## Lu2IrSiTe (P63/mmc, #194)
DFT-r2SCAN results
mass per unit volume: 10.25 g/cm3
E_coh per atom: 5.85 eV/atom
Fermi-level density of states: 0.304 per eV per atom

## Cd3(SeO3)2(SeO4) (P21, #4)
DFT-r2SCAN results
formation energy: -1.1 eV/atom

## lithium strontium phosphide (LiSrP) (Pnma, #62)
DFT-PBEsol results
⟨ħω_LO⟩: 34 meV

## lithium barium tin sulfide (Li2BaSnS4) (I-42m, #121)
DFT-r2SCAN results
calculated minimum direct band gap: 2.93 eV
measured: band gap 3.07 eV (powder)

## LaMg2Si2H (P4/mmm)
DFT-r2SCAN results
magnetization M: 0.0 μ_B/atom

## LiTcN2 (I-42d)
DFT-r2SCAN results
formation energy: -0.3 eV/atom

## lithium lanthanum antimonide (LiLaSb2) (P4/nmm, #129)
DFT-PBEsol results
resistivity of a square wire of width 8 nm at 300 K: 43.3 μΩ·cm

## Cd6Ti6TeO20 (P1)
DFT-HSE06 results
calculated minimum direct band gap: 3.43 eV
calculated Eg^SOC: 3.33 eV

## LiAuAs2I8 (P1, #1)
DFT-r2SCAN results
formation energy: -0.4 eV/atom

## sodium thallium oxide (NaTlO2) (R-3m, #166)
DFT-r2SCAN results
bulk modulus B0: 88 GPa

## ordered Hg0.5Cd0.5S (C2/c, #15)
r2SCAN+rVV10 results
calculated minimum direct band gap: 1.78 eV

## Cs2AgSbI6 (R-3, #148)
DFT-HSE06 results
calculated minimum direct band gap: 2.08 eV

## AlGe2Se (P-3m1)
r2SCAN+rVV10 results
atomic volume: 24 Å3/atom

## intermetallic PtInGa (F-43m, #216)
r2SCAN+rVV10 results
atomic volume: 20 Å3/atom

## ordered PbZr0.5Ti0.5O3 (R3, #146)
r2SCAN+rVV10 results
formation energy: -2.7 eV/atom

## intermetallic Mg2Pt2Sn (P-3m1, #164)
r2SCAN, from the optical spectrum results
Drude plasma frequency: 6.32 eV

## LaHg2 (P6/mmm)
DFT-r2SCAN results
mass per unit volume: 11.26 g/cm3
energy above the lowest-energy combination of other phases: -23 meV per atom
E_coh per atom: 2.20 eV/atom
Fermi-level density of states: 0.70 per eV per atom

## beryllium palladium fluoride (BePdF4) (I-4, #82)
DFT-HSE06 results
calculated minimum direct band gap: 3.75 eV

## KCeIO6 (P312)
DFT-r2SCAN results
magnetization M: 0.0 μ_B/atom

## intermetallic PrPd5Al2 (I4/mmm, #139), (114) surface
DFT-r2SCAN results
workfunction: 4.2 eV

## InMo6S8 (R-3)
DFT-r2SCAN results
magnetization M: 0.0 μ_B/atom

## MgHfF6 (R-3)
r2SCAN, of the electrons alone, at long wavelengths results
index of refraction: 1.405
birefringence magnitude: 0.001

## intermetallic CaHf2TaHg2 (P4/mmm, #123)
DFT-r2SCAN results
mass per unit volume: 12.26 g/cm3
energy above the lowest-energy combination of other phases: 81 meV per atom
E_coh per atom: 4.15 eV/atom
Fermi-level density of states: 0.79 per eV per atom

## tin fluoride (SnF2) (P4/nmm, #129)
r2SCAN+rVV10 results
mass per unit volume: 5.67 g/cm3
E_coh per atom: 4.13 eV/atom
measured: SnF2 (C2/c): cohesive energy 3.81 eV per atom (heats of formation); SnF2 (monoclinic, C2/c): density 4.875 g/cm³ (single crystal, 293 K, X-ray)